Simulation summary

Q: What does PET-OMat-S (machine-learned potential) give for Nb<sub>3</sub>WCo<sub>12</sub> [No. 123]?
A: The c<sub>44</sub> is 155.6 GPa.

Q: What does DFT-PBE give for Ba7Co4Ge9 [Fmm2]?
A: The maximum spin magnetic moment on a single atom is 0.990 Bohr magnetons.

Task: estimate the rigid-ion Morse (force field) result for Al<sub>2</sub>O<sub>3</sub> [No. 160] (+2.4% uniaxial strain along [0001], other dimensions held).
Answer: E<sub>strained</sub> − E<sub>unstrained</sub> 5.428 meV/atom and σ<sub>uniaxial</sub> (tensile > 0) 7.806 GPa

Q: What does DFT (r2SCAN) give for cubic CsPbBr<sub>3</sub> (+1.5% uniaxial strain along [110])?
A: The D<sub>calc</sub> is 4.592 g/cm3, the mean distance to the closest neighbouring atom is 3.206 Å, the shortest bond length from Br to its first coordination sphere is 2.965 Å, the maximum distance from Br to its first-shell neighbors is 2.974 Å and the average strain perpendicular to the loading direction is -0.545 %.
Experiment gives unstrained CsPbBr3 (orthorhombic, Pnma) a density of 4.87 g/cm³ (300 K).

Task: estimate the DFT-PBEsol result for ZrW<sub>3</sub>Si<sub>8</sub> [No. 38] (remark: doubtful: it includes the strain energy of another functional's geometry).
Answer: heat of formation -0.2 eV per atom

Task: estimate the DFT-PBEsol result for IrNi2Si6 [I4/mmm] (at 4.5 GPa).
Answer: lattice parameter along the a axis 3.845 Å, lattice parameter c 16.31 Å, D<sub>calc</sub> 6.584 g/cm3, mean distance to the closest neighbouring atom 2.335 Å and average of the 8 shortest interatomic distances from the Ir site 2.419 Å

Q: What does DFT-PBEsol give for Sc3In2N5 [R-3m] (-1.2% biaxial strain in the (0001) plane)?
A: The m<sub>e</sub>* is 0.57 mₑ.

Q: What does MACE-MPA-0 (machine-learned potential) give for Mo<sub>4</sub>N<sub>3</sub> [No. 139]?
A: The lowest optical phonon frequency at Γ (imaginary shown as negative) is -74.11 cm-1.

Q: What does DFT-PBE give for Ti<sub>4</sub>AlGeC<sub>2</sub> [No. 187] (+2.4% biaxial strain in the (0001) plane)?
A: The density of states within about 0.2 eV of the Fermi energy is 0.391 states/eV per atom, the E<sub>strained</sub> − E<sub>unstrained</sub> is 15.38 meV/atom and the average in-plane normal stress (+ tensile, − compressive) is 7.341 GPa.

Q: What does DFT-PBEsol give for Sn<sub>2</sub>HfTiO<sub>6</sub> [No. 38] (+2.4% uniaxial strain along [001])?
A: The V/N is 13 Å³ per atom.

Task: estimate the WC result for HfTi4NbC6 [P3m1].
Answer: V/N 11 Å³ per atom

Task: estimate the DFT-PBEsol result for SnSi<sub>2</sub>O<sub>6</sub> [No. 21].
Answer: heat of formation -2.3 eV per atom

Q: What does DFT-PBE give for Na<sub>2</sub>AgBi<sub>3</sub>S<sub>6</sub> [No. 12] (-0.5% biaxial strain in the (001) plane)?
A: The directionally averaged hole effective mass (harmonic mean) is 0.516 mₑ, the E<sub>strained</sub> − E<sub>unstrained</sub> is 0.332 meV/atom and the average in-plane normal stress (+ tensile, − compressive) is -0.451 GPa.

Q: What does DFT (LDA) give for Si<sub>3</sub>Ge<sub>3</sub>N<sub>8</sub> [No. 6] (+1% biaxial strain in the (001) plane)?
A: The m<sub>e</sub>* is 0.42 mₑ.

Q: What does PBE+D3(BJ) give for Ga<sub>2</sub>SeS [No. 187]?
A: The m<sub>e</sub>* is 0.16 mₑ.

Task: estimate the DFT-PBEsol result for AuAg<sub>2</sub>Sn [No. 25] (-0.8% biaxial strain in the (010) plane).
Answer: V/N 19 Å³ per atom

Task: estimate the r²SCAN+D3(BJ) result for TaMo3S8 [Pmm2] (-0.8% uniaxial strain along [001]).
Answer: theoretical VBM–CBM gap 0.0 eV

Q: What does DFT-PBEsol give for Sr<sub>2</sub>NbTiO<sub>6</sub> [No. 123] (at 12 GPa)?
A: The lattice parameter along the a axis is 5.486 Å, the lattice parameter c is 3.896 Å, the D<sub>calc</sub> is 5.834 g/cm3, the mean distance to the closest neighbouring atom is 2.095 Å and the average of the 6 shortest interatomic distances from the Nb site is 1.953 Å.

Task: estimate the DFT-PBE result for AgAlOSe [Pmm2].
Answer: density of states within about 0.2 eV of the Fermi energy 0.128 states/eV per atom

Q: What does GLLB-SC give for HfZr<sub>4</sub>O<sub>10</sub> [No. 87] (+1.5% biaxial strain in the (001) plane)?
A: The theoretical VBM–CBM gap is 6.0 eV.

Q: What does DFT-PBE give for Cu3Au-type TiZn<sub>3</sub>?
A: The V/N is 15 Å³ per atom.
Experimentally, TiZn3 (Pm-3m) has a volume of 15.20 Å³/atom (diffraction).

Task: estimate the DFT-PBEsol result for KInOSe [No. 25] (+2.4% uniaxial strain along [100], other dimensions held).
Answer: density of states within about 0.2 eV of the Fermi energy 0.133 states/eV per atom, E<sub>strained</sub> − E<sub>unstrained</sub> 3.672 meV/atom and σ<sub>uniaxial</sub> (tensile > 0) 2.060 GPa

Q: What does DFT-PBEsol give for TaWSi<sub>4</sub> [No. 65] (-0.75% uniaxial strain along [001])?
A: The maximum distance from Si to its first-shell neighbors is 2.666 Å and the average strain perpendicular to the loading direction is 0.093 %.

Task: estimate the DFT-PBEsol result for AgNbO3 [Pm-3m].
Answer: lattice parameter along the a axis 3.948 Å, D<sub>calc</sub> 6.715 g/cm3 and mean distance to the closest neighbouring atom 2.137 Å
In experiments on it, a = 3.96 Å (cubic Pm-3m, 903 K). In experiments on AgNbO3 (perovskite type), the density is 6.782 g/cm³ (X-ray cell volume).